First-principles data

| formula | symmetry | expt. | method | remark | calculated band gap [eV] |
|---|---|---|---|---|---|
| Li3CeU3Se8 | R-3m | - | r2SCAN+rVV10 | - | 0.00 |
| NbSe4 | P4/mcc | - | HSE06 | - | 0.00 |
| Ba6Au3N2 | I4/mmm | - | r²SCAN | - | 0.00 |
| MoNiP2 | Pnma | - | HSE06 | - | 0.00 |
| ZrPTe | Immm | - | HSE06 | - | 0.00 |
| Sr2CaF6 | Immm | - | HSE06 | - | 9.07 |
| ScPt6In | P4/mmm | - | r²SCAN | - | 0.00 |
| KY(SO4)2 (potassium yttrium double sulfate) | R-3 | - | r²SCAN | - | 6.39 |
| TmZn12 | I4/mmm | - | r²SCAN | 4f levels left out | 0.00 |
| KCaPO4 | Pnma | - | HSE06 | - | 7.22 |
| RbCo2SbBr8 | R-3 | - | HSE06 | - | 3.26 |
| TlAgMn2Br8 | P-3 | - | HSE06 | - | 0.20 |
| Rb7Au5O2 | Immm | - | HSE06 | - | 1.60 |
| C3H5BrN2O | P21/c | - | HSE06 | - | 5.13 |
| Na6PbBr8 | Fm-3m | - | HSE06 | - | 4.53 |
| SrLaAsS | R3m | - | r2SCAN+rVV10 | - | 0.98 |
| Tl2Mn2TiSe4 | C2/m | - | r²SCAN | - | 0.49 |
| Mg(NH3)2Br2 | Pnma | - | HSE06 | - | 5.60 |
| TlAg2NiF8 | P2/m | - | r2SCAN+U | - | 0.14 |
| Cs3BiBr6 | P42/m | - | HSE06 | - | 4.23 |
| MnSnOCl2 | Cmcm | - | r2SCAN+U+rVV10 | - | 3.06 |
| Y2NiMnO6 (yttrium nickel manganite) | C2/m | Y2NiMnO6 (monoclinic B-site ordered double perovskite, P21/c): band gap = 1.68 eV (ceramic, UV-visible absorption) | r2SCAN+U | - | 1.83 |
| Y2FeAl4Ge2 | I4/mmm | - | r²SCAN | - | 0.00 |
| LaCu8Zn4 | I4/mmm | - | r²SCAN | - | 0.00 |
| BaSrSeF2 | P4mm | - | HSE06 | - | 3.46 |
| Sr2CuWO6 (strontium copper tungstate) | I4/mmm | - | HSE06 | - | 2.77 |
| matlockite-type barium fluoride iodide | P4/nmm | - | HSE06 | - | 4.98 |
| CoRuP | P4/nmm | - | HSE06 | - | 0.00 |
| Ba2NpO3N | Immm | - | HSE06 | - | 2.60 |
| BaScO3 | Pm-3m | - | r²SCAN | - | 0.00 |
| Y2SnTe | R-3m | - | HSE06 | - | 0.00 |
| La3Co | Cmcm | La3Co (Pnma): band gap = 0 eV (a metal, no gap) | r²SCAN | - | 0.00 |